epsilon-Au3In, +2.25% biaxial strain in (001), no Poisson relaxation by SOGGA → theoretical VBM–CBM gap 0.00 eV
sodium monouranate (No. 55), strained +3% in shear between [010] and [100] by DD-r²SCANH+SOC → theoretical VBM–CBM gap 4.84 eV
AgCuAuSn (No. 47) by rVV10 → atomic volume 18.4 Å³/atom
tungsten diarsenide (No. 12) by vdW-DF-C09 (remark: doubtful: it includes the strain energy of another functional's geometry) → formation energy 0.54 eV atom⁻¹
6H-zinc(II) sulfide, +3% strain applied along the [11-20] axis by SCAN → effective mass of electrons 0.19 m₀; vs measured: unstrained ZnS (phase not stated): electron mass = 0.28 m_e (300 K)
WFeIr2 (P4/mmm) by MACE-MPA-0 (machine-learned potential) (remark: without LO-TO splitting) → highest Γ-point phonon frequency 211 cm-1
Y2Fe2In (No. 65) by DFT (PBEsol) → minimum optical phonon frequency ω_min at the Γ point (imaginary modes negative) 107.3 cm-1
W3Pd2 (No. 139) by PET-OMAD-S (machine-learned potential) → elastic stiffness coefficient c11 495.2 GPa, elastic stiffness coefficient c12 145.3 GPa, elastic stiffness coefficient c13 185.2 GPa, elastic stiffness coefficient c33 396.7 GPa, elastic stiffness coefficient c44 48.90 GPa
C10H18 (No. 14) by rVV10 → atomic volume 7.2 Å³/atom; vs measured: volume = 8.67 Å³/atom (150 K, diffraction)
RbYCl2Br2 (No. 160) by r2SCAN meta-GGA → formation energy -2.30 eV atom⁻¹
KMgBiCl6 (P312), at 3 GPa by HSE06 hybrid DFT → lattice constant a 6.716 Å, unit cell dimension c 6.170 Å, ρ_calc 3.342 g/cm3, average distance from each atom to its closest neighbor 2.553 Å, mean bond length between the K site and its 6 nearest neighbours 2.979 Å
Fe2CoPt2Ni (P4mm) by r2SCAN meta-GGA → formation energy -0.18 eV atom⁻¹
lead iron tantalate (No. 123), ε_biax = -1.2% in the (110) plane by r2SCAN meta-GGA (remark: not the ground state) → atomic volume 12.7 Å³/atom
Mn5B2 (No. 15), keeping the Mn5C2 lattice by r2SCAN meta-GGA → average distance from each atom to its closest neighbor 1.984 Å, mean bond length between the B site and its 7 nearest neighbours 2.022 Å
EuAg2Ga2 (No. 139) by PET-OMat-S (machine-learned potential) → formation energy -0.35 eV atom⁻¹
carbon dioxide (No. 167) by evGW0@r²SCAN → theoretical VBM–CBM gap 10.93 eV
CaCuTiH6 (No. 216) by DFT (PBEsol) → net spin moment 0.12 μB per atom
HfMn2Cu (P4/mmm) by WC → formation energy 0.16 eV atom⁻¹
PtSeO4 (No. 63), pressure: 7.5 GPa by r²SCAN+rVV10 → effective mass of electrons 0.54 m₀
Sc2Ru4GaZn (P4/mmm) by r2SCAN meta-GGA → atomic volume 14.8 Å³/atom
SrMg2Au2Pb2 (No. 166), keeping the SrMg2Au2Sn2 lattice by DFT (PBEsol) → mean density of states in a window of roughly ±0.2 eV centred on E_F 0.309 states/eV per atom
Rb2CsNbO4 (No. 42) by revPBE0 → theoretical VBM–CBM gap 5.93 eV
Cd2NiO3 (P-3m1), spins parallel by DFT-LDA → theoretical VBM–CBM gap 0.00 eV
RhMnSe4 (C2/m) by rev-vdW-DF2 → ρ_calc 6.680 g/cm3, average distance from each atom to its closest neighbor 2.471 Å, lattice constant a 12.21 Å, cell parameter along the b axis 3.608 Å, unit cell dimension c 6.172 Å, ∠(a, c) of the conventional cell 120.0 deg